Computed values

With DFT-PBE, we obtain for ordered PbZr0.5Ti0.5O3 (I4mm, no. 107) (at 5 GPa) a density of 8.085 g/cm³, a mean distance to the nearest neighbour of 2.062 Å and a shortest distance from Pb to another atom of 2.575 Å.

With MACE-MPA-0 (machine-learned potential), we obtain for TiWC (P3m1, no. 156) a bulk modulus of 262 GPa.

With DFT-r2SCAN, we obtain for Cu2FeH6 (Fm-3m, no. 225) a density of states within about 0.2 eV of the Fermi level of 0.393 states/eV per atom, a spin polarisation near the Fermi level of -71.03 % and a largest spin moment on one atom of 1.364 μB.

With DFT (LDA), we obtain for orthorhombic barium metatitanate (+4.5% uniaxial strain along [100], other dimensions held) a hole mass (harmonic mean over directions) of 1.384 m_e.

With EAM (force field), we obtain for Fe2Co3Ni3 (Pmc21, no. 26) (+1.8% shear strain between [001] and [010]) an energy relative to the unstrained cell of 0.244 meV/atom and a shear stress of 0.454 GPa.

With EAM (force field), we obtain for TiCo2Al (P4/mmm, no. 123) (-1.5% uniaxial strain along [001]) (remark: doubtful: it relaxed to a cell whose proportions differ from the given one's by over 8%) an energy relative to the unstrained cell of 0.472 meV/atom and a uniaxial stress, positive in tension of -0.814 GPa.

Calculations on ordered Sn0.25Ge0.25Si0.5O2 (Cmmm, no. 65) (+1.6% biaxial strain in the (001) plane) with DFT-PBE yield a longest distance from Sn to its first shell of neighbours of 2.106 Å and a strain normal to the (001) plane of -0.918 %.

With PET-MAD-S 1.6 (machine-learned potential), we obtain for cubic aluminium trifluoride (+1% biaxial strain in the (001) plane) a volume of 12 Å³ per atom. In experiments on unstrained AlF3 (R-3c), the volume is 10.92 Å³/atom (diffraction).

With PBE+U, we obtain for BaCr2P4O14 (P-1, no. 2) a volume of 14 Å³ per atom.

With PET-MAD-S 1.6 (machine-learned potential), we obtain for YScN2 (P3m1, no. 156) a formation energy of -2.1 eV per atom.

With PBEsol+SOC, we obtain for H-phase Ti2AlN a density of states at the Fermi level of 0.501 states/eV per atom.

With SevenNet-0 (machine-learned potential), we obtain for NaYZr2O6 (Amm2, no. 38) a volume of 15 Å³ per atom.

With rev-vdW-DF2, we obtain for SbBN2 (Pmmn) a density of states within about 0.2 eV of the Fermi level of 0.266 states/eV per atom.

Calculations on GeSc2Se2Te2 (Imm2, no. 44) (+0.5% uniaxial strain along [010]) with DFT-PBEsol yield a longest distance from Sc to its first shell of neighbours of 2.910 Å and a mean transverse strain of -0.049 %.

With Stillinger-Weber (force field), we obtain for CdZnTeSe (R3m) (+2.4% shear strain between [1-100] and [0001]) an energy relative to the unstrained cell of 1.279 meV/atom and a shear stress of 0.604 GPa.

With DFT-r2SCAN, we obtain for VAl5 (R-3c) a density of states within about 0.4 eV of the Fermi level of 0.352 states/eV per atom.